Task: estimate the PBEsol result for an isolated sheet of FeCoTe₂ (remark: doubtful).
Answer: DOS within ~0.2 eV of EF 0.680 states/eV per atom

Q: What does rVV10 give for hexagonal AlBNP (space group P-6m2) (remark: doubtful: it relaxed to a cell whose proportions differ from the given one's by over 8%)?
A: The B0 is 74 GPa.

Q: What does rev-vdW-DF2 give for SnMgTe2 (space group P-6m2) (at 2 GPa)?
A: The atomic volume is 36.4 A^3/atom.

Q: What does PBE+U give for cubic Sr₂FeCuO₆ (space group Fm-3m)?
A: The magnetic moment is 0.40 μB per atom.

Task: estimate the PBEsol result for trigonal TaNbN₂ (space group P321) (+1.5% [1-100] uniaxial strain, lateral dimensions fixed).
Answer: average nearest-neighbour interatomic distance 2.083 Å, shortest Nb nearest-neighbour distance 2.046 Å and first-shell Nb bond distance (max.) 2.174 Å

Q: What does GFN1-xTB (tight binding) give for Ge5C3 (space group P-43m)?
A: The lowest optical phonon frequency at Γ (imaginary shown as negative) is 112.8 cm^-1.

Q: What does PBE0@PBE give for tetragonal ZrOS (space group P-4m2) (under 10 GPa)?
A: The theoretical E_gap is 4.13 eV.

Q: What does PW91 give for rhombohedral PtNi (space group R-3m) (remark: doubtful: it includes the strain energy of another functional's geometry)?
A: The formation energy from the elements is -0.03 eV per atom.
When PtNi (P4/mmm) is measured, the formation enthalpy is -19 kJ/mol (298 K, calorimetry).

Q: What does MACE-MPA-0 (machine-learned potential) give for tetragonal CaPbSn₂O₆ (space group P4/mmm) (remark: without LO-TO splitting)?
A: The highest-frequency Γ mode without LO–TO splitting is 752 cm^-1.

Task: estimate the PBE+D3(BJ) result for Sb2S2Te (space group I4/mmm).
Answer: lowest optical phonon frequency at Γ (imaginary shown as negative) -63.64 cm^-1

Q: What does MACE-MPA-0 (machine-learned potential) give for cubic Rb₄VS₄ (space group P-43m) (+2% biaxial strain parallel to (110))?
A: The elastic strain energy is 1.201 meV atom⁻¹ and the avg. in-plane stress (+ = tension) is 0.297 GPa.

Q: What does optB88-vdW give for trigonal In₂PSb (space group P3m1)?
A: The lowest optical phonon frequency at Γ (imaginary shown as negative) is 33.50 cm^-1.